r2SCAN+rVV10 predicts that Zn-Ti co-doped wurtzite Al0.67Sc0.33N with 2.08% Zn and 2.08% Ti on the cation sites (stress-free, one quasi-random Al30Sc16TiZnN48 cell) (remark: not checked against measurements) has a unit-cell edge length a of 3.271 Å and a c-axis lattice parameter of 4.989 Å.
HSE gives Mg-Ge co-doped wurtzite AlN with 25% Mg and 25% Ge on the cation sites (stress-free, one quasi-random Al24Mg12Ge12N48 cell) (remark: not checked against measurements) a unit-cell edge length a of 3.172 Å and a c-axis lattice parameter of 5.074 Å.
LDA gives perovskite BaTiO3 with 1 Ti substituting for Ba and 1 Ba vacancy per 8 formula units (lowest arrangement found, stress-free, space group Pm, pseudocubic axes a ≤ b ≤ c) (remark: not checked against measurements) a unit-cell edge length a of 3.836 Å, a lattice constant b of 3.847 Å, a c-axis lattice constant of 4.185 Å, a volume per formula unit of 61.74 Å3, an average bond angle at the anions bridging octahedra of 163.2 degrees and a maximum deviation of the cell angles from 90° of 1.5 degrees.
LDA gives B-substituted Al0.67Sc0.33N in the rocksalt structure (B cation-site fraction 4.17%) (stress-free, one quasi-random Al30Sc16B2N48 cell) (remark: not checked against measurements) a unit-cell edge length a of 4.183 Å.
GGA-PBEsol predicts that Lu-substituted AlN in the rocksalt structure (Lu cation-site fraction 16.7%) (stress-free, one quasi-random Al40Lu8N48 cell) (remark: not checked against measurements) has a unit-cell edge length a of 4.193 Å.
r²SCAN predicts that zinc blende GaN with Yb on 8.33% of the cation sites (stress-free, one quasi-random Ga44Yb4N48 cell) (remark: not checked against measurements) has a unit-cell edge length a of 4.553 Å.
r²SCAN gives hafnium cobalt silicide (HfCo2Si2) (I4/mmm, no. 139) a lattice parameter along the a axis of 3.6992 Å and a c-axis lattice parameter of 9.5481 Å.
GGA-PBEsol gives rutile-structured TiO2 with 2 aluminum substituted for titanium and 1 missing oxygen atom per 16 formula units (lowest arrangement found, (001) film at -1% biaxial strain, space group Cm, the ideal rutile cell's axes a ≤ b) (remark: not checked against measurements; the rutile cell can't hold a distortion that may lower it) a unit-cell edge length a of 4.534 Å, a lattice constant b of 4.534 Å, a c-axis lattice constant of 2.951 Å, a volume per formula unit of 30.33 Å3 and a maximum deviation of the cell angles from 90° of 1.1 degrees.
r²SCAN gives the polar Pca2₁ phase of Hf0.5Zr0.5O2 with 12.5 cat.% Ga and compensating vacancies on 3.12% of O sites ((001) film at 0% biaxial strain, one quasi-random Hf14Zr14Ga4O62 cell) (remark: not checked against measurements; the polar phase is strongly distorted) a unit-cell edge length a of 5.272 Å, a b of 5.027 Å and a c-axis lattice parameter of 5.075 Å.
LDA gives zinc blende ZnO with Cd on 41.7% of the cation sites (stress-free, one quasi-random Zn28Cd20O48 cell) (remark: not checked against measurements) a unit-cell edge length a of 4.689 Å.
r²SCAN predicts that wurtzite AlN with 16.7% Y on the cation sublattice ((0001) film at +3% biaxial strain, one quasi-random Al40Y8N48 cell) (remark: not checked against measurements) has a unit-cell edge length a of 3.325 Å and a c-axis lattice parameter of 4.959 Å.
r²SCAN gives Mg-Zr co-doped wurtzite AlN with 12.5% Mg and 12.5% Zr on the cation sites (stress-free, one quasi-random Al36Mg6Zr6N48 cell) (remark: not checked against measurements) a unit-cell edge length a of 3.218 Å and a c-axis lattice parameter of 5.014 Å.
r²SCAN gives yttrium rhenium boride (YReB4) (Pbam, no. 55) (axes c < a < b) a lattice parameter along the a axis of 5.966 Å, a lattice constant b of 11.538 Å and a c-axis lattice parameter of 3.608 Å. As measured, it has a = 5.967, b = 11.544, c = 3.602 Å (single crystal, single-crystal X-ray diffraction, on the paper's own axes).
r²SCAN gives the alloy Cu0.5Pt0.5 with atoms randomly distributed on an fcc lattice a unit-cell edge length a of 3.786 Å, a mean Cu-Cu bond distance of 2.645 Å, an average copper-platinum bond length of 2.670 Å and a mean Pt-Pt bond distance of 2.728 Å.
r²SCAN gives La-substituted AlN in the rocksalt structure (La cation-site fraction 8.33%) (stress-free, one quasi-random Al44La4N48 cell) (remark: not checked against measurements) a unit-cell edge length a of 4.224 Å.
LDA gives wurtzite GaN with 16.7% La on the cation sublattice ((0001) film at -1% biaxial strain, one quasi-random Ga40La8N48 cell) (remark: not checked against measurements) a unit-cell edge length a of 3.252 Å and a c-axis lattice parameter of 5.322 Å.